Formula & Symmetry & System & measured & Functional & Result \\
\hline
Sr$_{2}$ScO$_{3}$Cl & P4/nmm, #129 & compare: mixture & - & DFT (PBEsol) & GGA-PBEsol atomic volume 16.40 A^3/atom; formation energy calculated with the PBEsol functional -3.114 eV per atom \\
HfMnZn2 & P21/m & compare: mixture & - & DFT (PBEsol) & GGA-PBEsol atomic volume 14.44 A^3/atom; formation energy calculated with the PBEsol functional -0.202 eV per atom; highest PBEsol on-site magnetic moment 0.00 Bohr magnetons \\
Y2PtAs2 & P63mc & compare: mixture & - & DFT (PBEsol) & GGA-PBEsol atomic volume 21.35 A^3/atom; formation energy calculated with the PBEsol functional -1.366 eV per atom \\
Ag$_{3}$GaI$_{4}$ & Cm, #8 & compare: mixture & - & DFT (PBEsol) & GGA-PBEsol atomic volume 33.16 A^3/atom; formation energy calculated with the PBEsol functional -0.194 eV per atom \\
YPt$_{7}$Al$_{4}$ & I4/mmm, #139 & compare: mixture & - & DFT (PBEsol) & GGA-PBEsol atomic volume 15.13 A^3/atom; formation energy calculated with the PBEsol functional -1.019 eV per atom \\
Ge$_{2}$SiO$_{6}$ & P4$_{2}$/mnm, #136 & compare: mixture & - & DFT (PBEsol) & GGA-PBEsol atomic volume 8.88 A^3/atom; formation energy calculated with the PBEsol functional -2.077 eV per atom \\
MoRe2Os5C2 & P-6m2 & compare: mixture & - & DFT (PBEsol) & GGA-PBEsol atomic volume 12.41 A^3/atom; formation energy calculated with the PBEsol functional -0.051 eV per atom \\
CaC2 & I4/mmm & compare: mixture & formation enthalpy -62.7 kJ/mol, or -0.217 eV/atom (298 K); CaC2 (P-1): volume 16.32 Å³/atom (diffraction) & DFT (PBEsol) & GGA-PBEsol atomic volume 15.41 A^3/atom; formation energy calculated with the PBEsol functional 0.075 eV per atom \\
ordered MnHg$_{0.5}$Cd$_{0.5}$ & I4/mmm, #139 & compare: mixture & - & DFT (PBEsol) & GGA-PBEsol atomic volume 16.58 A^3/atom; formation energy calculated with the PBEsol functional 0.342 eV per atom; highest PBEsol on-site magnetic moment 3.62 Bohr magnetons \\
bridgmanite (MgSiO3) & Pnma & compare: structure & volume 8.13 Å³/atom (diffraction), formation enthalpy -1445.1 kJ/mol (perovskite, 298.15 K) & DFT (PBEsol) & GGA-PBEsol atomic volume 8.19 A^3/atom; formation energy calculated with the PBEsol functional -2.741 eV per atom \\
CsCl-type barium selenide & - & compare: structure & BaSe (Fm-3m): volume 35.94 Å³/atom (diffraction), formation enthalpy -89 kcal/mol (298.15 K) & DFT (PBEsol) & GGA-PBEsol atomic volume 29.93 A^3/atom; formation energy calculated with the PBEsol functional -1.927 eV per atom \\
niobium diarsenide (NbAs$_{2}$) & C2/m, #12 & compare: mixture & volume 18.01 Å³/atom (295 K, diffraction) & DFT (PBEsol) & GGA-PBEsol atomic volume 17.71 A^3/atom; formation energy calculated with the PBEsol functional -0.593 eV per atom \\